We ran r²SCAN with spin–orbit coupling on CoCuGeRh (space group F-43m) and found that its magnetic anisotropy constant is 0.028 MJ/m³ and its magnetic anisotropy energy is 0.0089 meV per magnetic atom.
When CrPd6Sb (space group P4/mmm) is calculated with r²SCAN with spin–orbit coupling, the orbital moments (spins along c, Cr) is 0.018 μB and the orbital moments (spins along a, Cr) is 0.016 μB.
We ran r²SCAN+rVV10 on Cl8K2NpSn (space group P2/m) and found that its net moment is 0.2 μB/atom.
When substitutional Sb on the Sn site (Sb(Sn)) in Ruddlesden-Popper O4SnSr2 (space group I4/mmm) (in the growth that favours it most) is calculated with r²SCAN with HSE06 band edges, the formation energy with Fermi level in mid gap is -0.57 eV.
When tetragonal BaTiO3 (110) grown on SrCN2 (01-12) is calculated with r²SCAN+rVV10, the interface dipole is 1.31 eV.
When substitutional W on the Ta site (W(Ta)) in N5Ta3 (space group Cmcm) (site 8f at 0 0.13 0.56) is calculated with r²SCAN with HSE06 band edges, the transition level above valence band (+1/0) is 2.16 eV and the transition level below conduction band (+1/0) is 0.07 eV.
We ran r²SCAN with spin–orbit coupling on Ag2Cr2MnSe6 (space group C2/m) and found that its orbital moments (spins along [0.13 0 1], Mn) is 0.031 μB, its orbital moments (spins along [0.13 0 1], Cr) is 0.002 μB, its orbital moments (spins along [1 0 −0.30], Mn) is 0.024 μB and its orbital moments (spins along [1 0 −0.30], Cr) is -0.006 μB.
We ran r2SCAN meta-GGA on CrAs2F (space group P-1) and found that its electrons per atom (filled shells, Cr 3d) is 4.5, its band centre from the Fermi level (filled shells, Cr 3d) is -2.11 eV, its electrons per atom (filled shells, As 4s) is 1.7, its band centre from the Fermi level (filled shells, As 4s) is -10.90 eV, its electrons per atom (filled shells, As 4p) is 3.3 and its band centre from the Fermi level (filled shells, As 4p) is -2.99 eV.
When Fe3MnSi8 (space group P4/mmm) is calculated with r²SCAN with spin–orbit coupling, the orbital moments (spins along a, Mn) is 0.031 μB.
When CrTi2Se4 (space group C2/m) is calculated with r²SCAN with spin–orbit coupling, the orbital moments (spins along [1 0 0.09], Cr) is -0.002 μB, the orbital moments (spins along [1 0 0.09], Ti) is -0.022 μB, the orbital moments (spins along [0.19 0 1], Cr) is 0.000 μB and the orbital moments (spins along [0.19 0 1], Ti) is -0.019 μB.
When AuLaPd2 (space group Pmma) is calculated with r2SCAN meta-GGA, the elastic constant (C55) is 14.9 GPa.
When Y4AuTe2S (space group P2/m) is calculated with r²SCAN+rVV10, the field gradient Vzz (Au) is -29.0 ×10²¹ V/m², the field gradient's asymmetry (Au) is 0.73, the quadrupole coupling size (Au) is 384 MHz and the highest NQR line (Au) is 208 MHz.
We ran r²SCAN+rVV10 on Pm-3m MgAu(110) on R-3m B(10-11) and found that its interface dipole is -1.12 eV.
We ran HSE06 hybrid DFT on the tetragonal AsFeLaO(113) surface (terminated by Fe2As1.5 (out of Fe2As2) over La, from the bulk band edges) and found that its surface electron affinity is 3.0 eV.
When substitutional Al on the Ti site (Al(Ti)) in LiNbO3-type O3TiZn (space group R3c) (in the growth that favours it most) is calculated with r²SCAN with HSE06 band edges (remark: further charges may be stable), the formation energy with Fermi level in mid gap is 0.56 eV.
We ran r²SCAN+U on O7V3 (space group P21) and found that its electron density of states mass is 1.4 m_e, its effective density of conduction states at 300 K is 4.3e+19 per cm³, its distance to the next conduction band of its spin is 0.14 eV, its distance to the conduction bottom of the other spin is 0.31 eV, its hole mass is 5.2 m_e and its hole density of states mass is 4.6 m_e.
When Ca4N2S (space group Cmcm) is calculated with HSE06 with spin–orbit coupling, the undoped Seebeck coefficient (900 K) is -593 μV/K.
When a bilayer with GeBi2Te4 on top of ZnPS3 is calculated with r²SCAN+rVV10 with HSE06 band edges (remark: this method failed a lab check: barrier for holes), the hole barrier from the lower sheet into the upper is -1.489 eV.
We ran r²SCAN with spin–orbit coupling on Co5Ga3 (space group Cmmm) and found that its magnetic anisotropy constant is 0.021 MJ/m³ and its magnetic anisotropy energy is 0.0024 meV per magnetic atom.
We ran r²SCAN+rVV10 on BiSe2 (10-1) grown on Ba2PbO4 (001) and found that its work of separation is 0.70 J/m² and its interface dipole is 2.48 eV.
When N2SY4 (space group C2/m) is calculated with r2SCAN meta-GGA, the nearest neighbours (Y–N) is 2.37 Å and the nearest neighbours (Y–S) is 2.71 Å.
We ran PBE0 on pyrite-type PtSb2 (space group Pa-3) and found that its energy of formation is -0.6 eV/atom. In experiments on it, the formation enthalpy is -159.6 kJ/mol, or -0.5514 eV/atom (powder, high-temperature direct synthesis calorimetry).
We ran r²SCAN shifted to the HSE06 gap on Ca2EuO8V2 (space group R-3m) and found that its direct absorption at 589 nm is 13 per μm.
We ran r²SCAN+U on IrMg2MnO6 (space group R3) and found that its quadrupole coupling size (Ir) is 210 MHz and its highest NQR line (Ir) is 105 MHz.
We ran r²SCAN with spin–orbit coupling on Fe3GeHf2 (space group P63/mmc) and found that its orbital moments (spins along c, Hf) is -0.045 μB, its orbital moments (spins along c, Ge) is 0.000 μB, its orbital moments (spins along a, Hf) is -0.054 μB and its orbital moments (spins along a, Ge) is -0.003 μB.
We ran r2SCAN meta-GGA on BiF6KRb (space group P-31c) and found that its nearest neighbours (Bi–F) is 2.14 Å, its nearest neighbours (K–F) is 2.66 Å and its nearest neighbours (Rb–F) is 2.83 Å.
When TiCoIn (space group Cmcm) is calculated with r2SCAN meta-GGA, the mean spins by Hirshfeld partitioning (Co) is 0.85 μB.
We ran r²SCAN+U+rVV10 on Rb2Cu2NiCl6 (space group P-1) and found that its electron mass (at 2° from c) is 12 m_e.
When LaFe2C2 (space group Fddd) is calculated with r²SCAN with spin–orbit coupling, the magnetic anisotropy constant is 0.068 MJ/m³ and the magnetic anisotropy energy is 0.013 meV per magnetic atom.
When P-4m2 AlInP2(001) [zincblende (100)] on I-42d ZnSnAs2(100), fit 4 is calculated with r²SCAN+rVV10 with HSE06 band edges (remark: not checked against measurements), the valence offset (film less substrate) is -0.82 eV and the conduction offset (film less substrate) is 0.72 eV.
We ran r2SCAN meta-GGA on Ca2AgAu2Zn (space group Ibam) and found that its field gradient Vzz (Au) is -3.20 ×10²¹ V/m², its field gradient's asymmetry (Au) is 0.72, its quadrupole coupling size (Au) is 42.3 MHz and its highest NQR line (Au) is 22.9 MHz.
When CdCsO9P3 (space group Pnma) (at 300 K) is calculated with r2SCAN meta-GGA, the frequency below which heat is carried (90%) is 198 cm-1.